Simulation summary

| Formula | Symmetry | Case | Theory | Remark | Highest Γ-point phonon frequency [1/cm] | experimental value |
|---|---|---|---|---|---|---|
| Ba₂Al₂O₅ | C2/m, #12 | - | PBEsol | without LO-TO splitting | 718 | - |
| VCu | P4/mmm | on the lattice of VPt | PBEsol | without LO-TO splitting | 217 | - |
| Ta₄W | R-3m, #166 | - | r2SCAN | without LO-TO splitting | 174 | - |
| Lu2S3 | Fddd | - | r2SCAN | without LO-TO splitting | 331 | Lu2S3 (R-3c): highest zone-centre phonon 312 cm⁻¹ (doped, highest Raman peak) |
| Ag₂Ga₂SeSTe₂ | C2, #5 | (001) in-plane biaxial strain of +1% | MACE-MPA-0 (machine-learned potential) | without LO-TO splitting | 276 | - |
| HfV4W | F-43m | - | HSE06 | without LO-TO splitting | 321 | - |
| Cd4SSe2Te | P2/m | - | PET-MAD-S 1.6 (machine-learned potential) | without LO-TO splitting | 182 | - |
| K2CN2 | C2/m | - | r2SCAN | without LO-TO splitting | 2039 | - |
| Mg₂Cd₂S₃Te | Cmmm, #65 | - | AM05 | without LO-TO splitting | 269 | - |
| hcp Al | P63/mmc | +0.8% uniaxial strain along [0001] | SevenNet-0 (machine-learned potential) | without LO-TO splitting | 224 | - |
| ordered InTe₀.₅Se₀.₅ | R3m, #160 | - | PBEsol+D3 | without LO-TO splitting | 221 | - |
| Ca₂Zn₃SSe₄ | R3m, #160 | - | SevenNet-0 (machine-learned potential) | without LO-TO splitting | 276 | - |
| MgBePH | P3m1, #156 | - | r2SCAN | without LO-TO splitting | 1531 | - |
| TaNbAg | P4/nmm | - | PBEsol | without LO-TO splitting | 243 | - |
| K₃TeO₃F₃ | R3, #146 | - | PBEsol | without LO-TO splitting | 757 | - |
| VAuAl | P63/mmc | - | HSE06 | not the ground state; without LO-TO splitting | 310 | - |
| Ti₂MoIr | Fm-3m, #225 | - | PET-OMAD-S (machine-learned potential) | without LO-TO splitting | 262 | - |
| SnSi₆C | Pm, #6 | (100) in-plane biaxial strain of -2.25% | PBEsol | without LO-TO splitting | 751 | - |
| PtSeTe | C2/m, #12 | +1.5% [010]/[001] shear strain | r2SCAN+D3(BJ) | without LO-TO splitting | 214 | - |
| ZrOHI | R-3m, #166 | at 4 GPa | HSE06+D3(BJ) | without LO-TO splitting | 1381 | - |
| CaMgRb₂I₆ | Pm, #6 | - | r2SCAN+rVV10 | without LO-TO splitting | 235 | - |
| AgSn₂ | Fm-3m, #225 | (111) in-plane biaxial strain of +0.8% | vdW-DF | without LO-TO splitting | 108 | - |
| Sn₂GePb₅ | Cmm2, #35 | (001) in-plane biaxial strain of +2% | r2SCAN | without LO-TO splitting | 181 | - |
| Sc₅Co₄Ni | P4/mmm, #123 | uniaxial [100] strain of +1.6% | r2SCAN | without LO-TO splitting | 304 | - |
| Ga₂Al₃P₄As | Imm2, #44 | at 2 GPa | HSE06 | without LO-TO splitting | 481 | - |
| CsNbO₃ | P4mm, #99 | - | r2SCAN | without LO-TO splitting | 863 | - |
| NiCu₄ | I4/m, #87 | (001) in-plane biaxial strain of +1.2% | PET-OMAD-S (machine-learned potential) | without LO-TO splitting | 237 | - |
| CaAuZn₂Si | I4mm, #107 | uniaxial strain ∥ [100]: -3.6%, transverse dimensions constant | PBEsol | without LO-TO splitting | 361 | - |
| YScRuAg | P4mm, #99 | - | PBEsol | without LO-TO splitting | 263 | - |
| ordered RhCd₀.₅Hg₁.₅ | Cmmm, #65 | uniaxial strain ∥ [010]: +3%, transverse dimensions constant | PET-OMat-S (machine-learned potential) | without LO-TO splitting | 146 | - |
| rock-salt ZnO | Fm-3m | -0.5% uniaxial strain along [001] | LDA | without LO-TO splitting | 263 | unstrained ZnO (P63mc): highest zone-centre phonon 551.7 cm⁻¹ (single crystal, 10 K, inelastic neutron scattering) |
| Sc₃Hf₂AlRh₆ | Immm, #71 | - | MACE-MPA-0 (machine-learned potential) | without LO-TO splitting | 261 | - |